A (110) slab of Ti2NbPd (P4/mmm, No. 123) (slab thickness = 4.5 Å) was studied in HSE06, where its calculated band gap equals 0.00 eV.
Within HSE06, a (100) slab of ZrTiSi4 (Pmma, No. 51) (slab thickness = 3.6 Å) is found to have a calculated band gap of 0.00 eV.
Ti2VSn (P4/mmm, No. 123) was studied in HSE03, where its calculated band gap equals 0.00 eV.
A (100) slab of Y2Pt2Sn (P4/mbm, No. 127) (slab thickness = 3.8 Å) was studied in r²SCAN+SOC, where its calculated band gap equals 0.00 eV.
A (010) slab of FeAs4 (C2/m, No. 12) (slab thickness = 11.2 Å) was studied in HSE06, where its calculated band gap equals 0.46 eV.
A (100) slab of NiNbO4 (C2/m, No. 12) (slab thickness = 11.4 Å) was studied in HSE06, where its calculated band gap equals 0.00 eV.
Within MS-PBEl, a (10-10) slab of LaRhGa (P-62m, No. 189) (slab thickness = 18.4 Å) is found to have a calculated band gap of 0.00 eV.
Within HSE06, a (100) slab of β-NaFeO2-type magnesium tin nitride (slab thickness = 8.9 Å) is found to have a calculated band gap of 1.25 eV. When bulk MgSnN2 (alloy, Fm-3m) is measured, the band gap is 2.3 eV.